Calculations on ordered MgS₀.₅Te₀.₅ (space group P3m1, no. 156) with LDA yield a static dielectric constant of 8. Calculations on Li2Mg2NP (space group R3m) with r2SCAN+rVV10 (remark: doubtful: it includes the strain energy of another functional's geometry) yield a formation energy of -0.7 eV/atom. Calculations on Ba2MnFeF8 (space group P21/m) with PBE+U yield a largest spin moment on one atom of 4.660 μB. Calculations on TaRuIrCo (space group Pmmm, no. 47) with r2SCAN yield a volume of 14 Å³/atom. Calculations on a sheet of zirconium disulfide (under an in-plane biaxial strain of +0.75%) with HSEsol yield a computed smallest direct gap of 2.575 eV. Calculations on Mg₂CrWO₈ (space group Amm2, no. 38) with PBEsol yield a lattice constant a of 6.353 Å, a lattice constant b of 5.650 Å, a lattice constant c of 8.471 Å, a density of 4.505 g/cm³ and a mean distance to the nearest neighbour of 1.764 Å. With PBEsol, we obtain for Sn₂GePb₅ (space group Pmm2, no. 25) ((001) in-plane biaxial strain of +3%) a lattice constant a of 4.789 Å, a lattice constant b of 9.696 Å, a lattice constant c of 6.447 Å, a density of 7.465 g/cm³, a mean distance to the nearest neighbour of 2.840 Å and a shortest distance from Sn to its first shell of neighbours of 2.758 Å. With PBEsol+U, we obtain for titanium orthosilicate (space group Cmmm, no. 65) a volume of 9 Å³/atom. When SiC (phase not stated) is measured, the bulk modulus is 220 GPa (approximate). With LDA, we obtain for 2H-silicon carbide (space group P6₃mc, no. 186) (initialized in the wurtzite phase) a bulk modulus of 229 GPa. With PBEsol, we obtain for D022 TaNi₃ a resistivity times mean free path, ρλ (in the basal plane) of 12.08 10⁻¹⁶ Ω m² and a resistivity times mean free path, ρλ (along c) of 16.27 10⁻¹⁶ Ω m². Measurements on PdTe2 (P-3m1) at ambient pressure find a band gap of 0 eV (a metal, no gap). Calculations on palladium ditelluride (space group P-3m1, no. 164) (at 1.5 GPa) with rSCAN yield a computed band gap of 0.0 eV. Calculations on BaSr₂Hf₃O₉ (space group P-3m1, no. 164) (at the lattice parameters of BaSr₂Ti₃O₉) with r2SCAN yield a computed band gap of 4.5 eV.